| compound | space group | case | functional | remark | result | measured |
|---|---|---|---|---|---|---|
| CsRbLi$_{2}$Te$_{2}$ | P4mm, No. 99 | - | HSE06 hybrid DFT | - | theoretical band gap E$_{g}$ 3.0 eV | - |
| Ti$_{6}$PtAl | Pm$\bar{3}$, No. 200 | - | HSE06 hybrid DFT | - | B$_{0}$ 147 GPa | - |
| TaFeCoSi | F-43m | - | BEEF-vdW | - | magnetic moment 0.5 μB/atom | - |
| HfTe | P6$_{3}$mc, No. 186 | - | RPA@r²SCAN | - | enthalpy of formation -0.2 eV atom⁻¹ | - |
| Al$_{4}$NP$_{2}$As | P$\bar{4}$m2, No. 115 | - | PET-OMat-S (machine-learned potential) | - | lowest optical phonon frequency at Γ (imaginary shown as negative) 86.69 cm^-1 | - |
| α-Bi2SeO5 | Aem2 | +4.5% biaxial strain in the (001) plane | rVV10 | - | theoretical band gap E$_{g}$ 2.8 eV | - |
| Sc$_{2}$ZnAl | P4/mmm, No. 123 | - | r2SCAN meta-GGA | without LO-TO splitting | highest optical phonon frequency at Γ 281 cm^-1 | - |
| SrCu2SiS4 | I-42m | +1.2% biaxial strain in the (001) plane | HSE06 hybrid DFT | - | theoretical band gap E$_{g}$ 2.5 eV | unstrained SrCu2SiS4 (P3121): band gap 3.04 eV (powder, 295 K, diffuse reflectance) |
| Rb$_{2}$AlGaSiGe | Cm, No. 8 | - | r²SCAN-L | - | reciprocal of the direction-averaged inverse hole effective mass 0.124 m_e | - |
| Ca$_{2}$SCl$_{2}$ | P$\bar{3}$m1, No. 164 | - | rVV10 | - | mean atomic volume 26 Å³ per atom | - |
| MgGa | R$\bar{3}$m, No. 166 | - | LDA (VWN) | - | ρλ perpendicular to the c-axis 7.385 10⁻¹⁶ Ω m²; ρλ along the c-axis 8.270 10⁻¹⁶ Ω m² | - |
| Sc2AlN3 | Immm | +3.6% uniaxial strain along [010] | r2SCAN meta-GGA | - | mean atomic volume 11 Å³ per atom | - |
| Ba$_{4}$SnSiSe$_{8}$ | Pm, No. 6 | - | optB86b-vdW | - | theoretical lowest direct band-gap energy E$_{dir}$ 1.602 eV | - |
| BaRh$_{2}$GaAs | I4mm, No. 107 | - | DFT (PBEsol) | - | enthalpy of formation -0.8 eV atom⁻¹ | - |
| BeAg2PbSe4 | I-4, #82 | - | DFT (PBEsol) | - | mean atomic volume 25 Å³ per atom | - |
| Sc3Zr | I4/mmm | - | r2SCAN meta-GGA | - | mean atomic volume 24 Å³ per atom | - |
| TaW$_{3}$CN$_{3}$ | Pmm2, No. 25 | - | PET-OMat-S (machine-learned potential) | - | B$_{0}$ 362 GPa | - |
| Ba$_{3}$Sc$_{2}$WO$_{9}$ | P$\bar{3}$m1, No. 164 | - | DFT-LDA | - | theoretical band gap E$_{g}$ 2.4 eV | - |
| ordered AlP$_{0.75}$Sb$_{0.25}$ | Amm2, No. 38 | under uniaxial strain of -3.6% in the [100] direction, other dimensions fixed | r2SCAN meta-GGA | - | mean NN distance 2.382 Å; minimum first-shell distance around P 2.343 Å; longest P–neighbour distance in the first coordination sphere 2.433 Å | - |
| K$_{2}$O | Pnma, No. 62 | - | DD-RSH-CAM | - | theoretical lowest direct band-gap energy E$_{dir}$ 5.465 eV | - |
| Pb2Cd2S3Se | R-3m | - | r2SCAN meta-GGA | - | CBM effective mass 0.21 m_e | - |
| macedonite (PbTiO$_{3}$) | - | - | DFT (PBEsol) | doubtful: it relaxed to a cell whose proportions differ from the given one's by over 8% | mean atomic volume 13 Å³ per atom | volume 12.68 Å³/atom (298 K, diffraction) |
| CoF6Ir | R-3 | pressure: 3 GPa | vdW-DF-cx+U | - | DOS near E$_{F}$ (about ±0.2 eV) 0.884 states/eV per atom; near-E$_{F}$ spin polarization -82.95 %; largest atomic spin magnetic moment 2.845 Bohr magnetons | - |
| RbCdBiI$_{6}$ | P312, No. 149 | at a pressure of 4.5 GPa | DFT (PBEsol) | - | lowest optical phonon frequency at Γ (imaginary shown as negative) -34.03 cm^-1; average high-frequency dielectric constant 5.715; polarization-averaged long-wavelength refractive index 2.391; birefringence n$_{∥}$ − n$_{⊥}$ relative to the optic axis -0.085 | - |
| Hf$_{3}$TaCN$_{3}$ | Pmmm, No. 47 | - | r²SCAN+SOC | - | enthalpy of formation -1.5 eV atom⁻¹ | - |
| Ti2Cu2C | R-3m | on the lattice of Ti2Au2C | r2SCAN meta-GGA | - | mean NN distance 2.350 Å; average distance from the Cu site to its 13 nearest neighbors 2.978 Å | - |
| LaInS$_{2}$ | Pmma, No. 51 | - | MACE-MPA-0 (machine-learned potential) | - | enthalpy of formation -1.1 eV atom⁻¹ | - |
| PtCuAgZn | P4mm | - | r2SCAN meta-GGA | - | ab-plane electron-phonon resistivity at room temperature 5.242 μΩ cm; phonon resistivity ρ$_{ph}$ parallel to c at room temperature 4.715 μΩ cm; electron-phonon interaction constant lambda 0.219; electronic mean free path ℓ at room temperature 21.85 nm | - |
| Pb$_{3}$Hg$_{2}$ZnS$_{6}$ | P3m1, No. 156 | - | r2SCAN meta-GGA | - | reciprocal of the direction-averaged inverse hole effective mass 0.335 m_e | - |
| HfMoZrCN$_{2}$ | Cmcm, No. 63 | - | PET-OMat-S (machine-learned potential) | - | modulus of rigidity (Hill average) 138.9 GPa; Young's modulus (Voigt–Reuss–Hill average) 352.5 GPa; maximum zone-centre phonon frequency ω$_{max}$ of the modelled cell 637.3 cm^-1; VRH Poisson's ratio 0.269; polycrystalline longitudinal sound velocity 6.727 km s⁻¹; transverse elastic wave velocity in the polycrystal 3.781 km s⁻¹ | - |
| TaAu | P4/mmm | 3 + 3 superlattice | HSE06 hybrid DFT | doubtful: it includes the strain energy of another functional's geometry | enthalpy of formation -0.1 eV atom⁻¹ | - |
| BiInSe$_{2}$ | R$\bar{3}$m, No. 166 | - | r2SCAN meta-GGA | - | modulus of rigidity (Hill average) 22.06 GPa; Young's modulus (Voigt–Reuss–Hill average) 55.28 GPa; elastic modulus C$_{11}$ 76.54 GPa; elastic modulus C$_{12}$ 21.75 GPa; elastic modulus C$_{13}$ 27.05 GPa; elastic modulus C$_{33}$ 42.25 GPa | - |